formula	space group	case	experimental value	method	remark	volume per atom [Å³ per atom]
tetragonal Ni2CuAl	I4/mmm, no. 139	+1% isotropic strain within the (001) plane	-	PBEsol	-	11.2
tetragonal ordered BaSe0.5Te0.5	P4/mmm, no. 123	-	-	HSE06	-	40.2
rhombohedral Ba2NiZn	R3m, no. 160	-	-	LDA	-	31.6
trigonal GaB2P3	P3m1, no. 156	-1.6% isotropic strain within the (0001) plane	-	LDA	-	13.7
tetragonal W2B	I4/mcm, no. 140	-	volume 12.26 Å³/atom (diffraction)	TM	-	12.2
tetragonal Zr2RuIn	P4/mmm, no. 123	-	-	PET-OMAD-S (machine-learned potential)	-	19.4
pyrite-type GeN2	-	-	-	PET-MAD-S 1.6 (machine-learned potential)	-	8.6
Ca2FeCo3Si2P2	C2	+2.4% biaxial strain in the (001) plane	-	PET-MAD-S 1.6 (machine-learned potential)	-	14.7
NaLiTiF6	P312	-	-	PBEsol	-	11.6
BaPt3Ga2	P6/mmm	-	-	r2SCAN	-	19.1
tetragonal ordered BeSe0.5Te0.5	P-4m2, no. 115	-	-	PBEsol	-	19.4
tetragonal BiTaSe4	I41/a, no. 88	-	-	r2SCAN	-	27.8
tetragonal B2NP	P-4m2, no. 115	-	-	PBEsol	-	8.5
rhombohedral GaTe	R-3m, no. 166	-	GaTe (C2/m): volume 29.94 Å³/atom (diffraction)	rev-vdW-DF2	-	30.7
monoclinic ordered CsK0.5Rb0.5PtC2	Cm, no. 8	-	-	r2SCAN	-	27.4
monoclinic Si2S3O	C2, no. 5	-	-	r2SCAN+D3(BJ)-ATM	-	20.1
tetragonal FeCu3	P4/mmm, no. 123	-	-	EAM (force field)	doubtful	11.9
monoclinic ZnNS3	C2/m, no. 12	-	-	r2SCAN+D3(BJ)	-	17.0
monoclinic RuW2N3	Cm, no. 8	-	-	PBEsol	-	10.5
Y2CuAl3	Cm	-	-	r2SCAN	-	20.3
Pd2CuGa	P4/mmm	-	-	LDA	-	13.1
rhombohedral TiSnPtS6	R3, no. 146	-1.2% isotropic strain within the (0001) plane	-	HSE06+D3(BJ)	-	19.3
chalcopyrite AgAlS2	-	-	volume 20.80 Å³/atom (diffraction)	LDA	-	20.1
InAlSb2	P3m1	-	-	r2SCAN	-	32.2